DFT results

Stillinger-Weber (force field) gives HgZnSSe in R3m, No. 160 a bulk modulus of 71 GPa.

PBE predicts that InGaAlSb$_3$ in P3m1, No. 156 (shear strain of +4.5% between the [1$\bar{1}$00] and [0001] directions) has a calculated band gap of 0.00 eV.

r²SCAN+D4 predicts that ordered InP$_{0.5}$As$_{0.5}$ in P3m1, No. 156 has a volume of 26.8 Å³/atom.

When unstrained Na2MoO4 (Fd-3m) is measured, the volume is 13.50 Å³/atom (298 K, diffraction). CHGNet 0.3.0 (machine-learned potential) predicts that Na2MoO4 in Fd-3m (-1% biaxial strain in the (001) plane) has a volume of 13.9 Å³/atom.

CHGNet 0.3.0 (machine-learned potential) gives Li2RhPtGa4 in R-3m (+1% biaxial strain in the (0001) plane) an energy relative to the unstrained cell of 0.761 meV/atom and a mean in-plane stress, positive in tension of 0.830 GPa.

PBE gives BAl$_3$As$_4$ in Amm2, No. 38 (Imm2 configuration) (remark: doubtful: it includes the strain energy of another functional's geometry) a formation energy of -0.21 eV/atom.

PBE gives an isolated sheet of AuAlSe$_2$ (biaxially strained in plane by +1.5%) (remark: doubtful) an ionization energy of 5.32 eV.

LDA predicts that ScIn$_2$BN$_4$ in P3m1, No. 156 has a volume of 12.7 Å³/atom.